Task: estimate the r²SCAN result for NaMgF3 (sodium magnesium trifluoride) (Pnma).
Answer: ΔHf -3.5 eV/atom
In experiments on NaMgF3 (Pnma), the formation enthalpy is -1716 kJ/mol (298 K).

Task: estimate the a calculation of effective masses (r2SCAN on HSE06's structure, without spin-orbit coupling) result for SrCaO2 (I4_1/amd).
Answer: magnitude of the exchange splitting of the valence band edge 0.00 eV

Task: estimate the r2SCAN+D4 result for WMo2Te6 (P-6m2).
Answer: effective hole mass mh* along the direction of smallest mass 0.69 mₑ, vertical energy spacing from the valence band edge to the next band below 0.17 eV and mean effective mass m* of the heavier charge carrier 1.04 mₑ

Task: estimate the r²SCAN result for Tl2CuScBr6 (Fm-3m).
Answer: mean atomic volume 29 Å^3/atom

Task: estimate the r²SCAN result for Bi2ZnPdO6 (C2/c).
Answer: mean atomic volume 12 Å^3/atom

Task: estimate the r2SCAN+rVV10 result for cotunnite-type tin dichloride.
Answer: mean atomic volume 27 Å^3/atom
Measurements on SnCl2 (Pnma) find a volume of 26.49 Å³/atom (diffraction).

Q: What does r2SCAN+rVV10 give for PbNiF8 (P-1)?
A: The density ρ is 5.77 g/cm3, the decomposition energy (negative if stable) is 3 meV per atom and the atomisation energy per atom is 3.37 eV/atom.

Q: What does r²SCAN give for Dy3Sc2S6 (C2/m)?
A: The width of the transparency window above the lowest plasmon is 0.00 eV, the hyperbolic bandwidth is 0.00 eV, the C*ab is 33, the CIELAB lightness is 43, the a* (redness/greenness) is 32 and the b* color value (+ yellow, − blue) is 11.

Task: estimate the optB86b-vdW result for Cd5Te4I2 (P-4m2).
Answer: mean atomic volume 37 Å^3/atom

Q: What does r²SCAN give for NaLi3Zr2N4 (P3m1)?
A: The high-frequency dielectric constant is 6.93, the lowest zone-center optical phonon frequency is 73 cm-1, the frequency of the highest optical mode at the Γ point (LO–TO splitting included) is 690 cm-1, the lowest polar phonon frequency is 73 cm-1 and the birefringence in the static limit is 3.23.

Q: What does a relaxation time of 10 fs in r2SCAN with spin-orbit coupling give for BaMg2Sb2 (P-3m1) (temperature: 600, doping: 19)?
A: The peak thermoelectric power factor (PF) for electrons at 600 K with a constant relaxation time of 10 fs is 42.5 μW/(cm K²) and the power factor S²σ at optimal hole doping at 600 K for a relaxation time of 10 fs is 15.7 μW/(cm K²).

Task: estimate the HSE06 result for Li2Be(CN2)2 (I-42d).
Answer: ΔHf -0.6 eV/atom

Q: What does r2SCAN+U fit to orders give for SrNiO2 (Fd-3m) (transition: Curie)?
A: The mean-field estimate of the Curie point from Jij fitted to spin-configuration energies is 51 K, the Weiss constant from a fit to ordered spin states is 51 K, the spin-wave bandwidth (total-energy mapping method) is 19 meV and the Dsw (energy-mapping method) is 18 meV Å².

Q: What does r²SCAN give for Li2PdGa (F-43m)?
A: The mean atomic volume is 14 Å^3/atom.

Q: What does r²SCAN give for K2CuAs (Cmcm)?
A: The maximum n-type power factor along the best axis at 600 K (τ = 10 fs) is 29.2 μW/(cm K²), the p-type PF_max (best axis, 600 K, τ = 10 fs) is 42.4 μW/(cm K²), the conductivity mass for n-type doping of 10²¹ cm⁻³ at 600 K is 0.68 mₑ, the hole conductivity effective mass at p = 10²¹ cm⁻³ and 600 K is 4.61 mₑ and the electron complexity factor at 600 K and n = 10²¹ cm⁻³ is 2.0.

Q: What does r2SCAN+rVV10 give for Cs2PdI2Br4 (I4/mmm)?
A: The ΔHf is -1.1 eV/atom.

Q: What does HSE06 give for CsSeO2F (P2_1/m)?
A: The computed bandgap is 4.9 eV.

Q: What does r2SCAN with independent particles and r2SCAN's gap, where absorption reaches 1 per μm give for RbGa3 (I-4m2) (remark: by direct transitions alone, 0.19 eV above the indirect gap)?
A: The threshold energy hν for an absorption coefficient of 1 per micron is 0.63 eV.

Task: estimate the r²SCAN result for YAuAl3 (I4mm).
Answer: mean atomic volume 19 Å^3/atom

Q: What does r2SCAN, from the optical spectrum give for LiMgCd2 (I4/mmm) (wavelength: 220, thickness: 10)?
A: The intraband plasma frequency is 7.63 eV.

Q: What does r²SCAN give for TlHF2 (I4/mcm)?
A: The effective hole mass mh* along the direction of largest mass is 1.88 mₑ, the vertical energy spacing from the valence band edge to the next band below is 0.14 eV, the minimum energy separation to the next conduction band for states near the CBM is 1.31 eV, the closest approach in energy of the top valence band to the next lower band around the VBM is 0.06 eV, the mean effective mass m* of the heavier charge carrier is 1.14 mₑ and the average effective mass m* of the heavier charge carrier relative to that of the lighter one is 2.40.

Task: estimate the r²SCAN result for Li2ZrTeO6 (R3) (remark: without LO-TO splitting).
Answer: ω_max(Γ) 810 cm-1

Q: What does a fit to the RPA's screening (on r2SCAN's bands) give for AgZn2InSe4 (I-42m)?
A: The inverse range of the dielectric screening is 1.19 Å⁻¹.

Q: What does r2SCAN+rVV10 give for RbKI2O4F4 (P21)?
A: The highest piezoelectric coupling k² for thickness-longitudinal vibration is 11.8 %, the piezoelectric charge coefficient d33 along the direction of its maximum is 19.3 pC/N, the maximum longitudinal piezoelectric stress coefficient is 0.57 C m⁻², the highest e31,f of a substrate-clamped film is 0.35 C m⁻², the g33,max is 274.4 mV m/N and the highest thin-film figure of merit for energy harvesting (e31,f²/ε) is 1.9 GPa.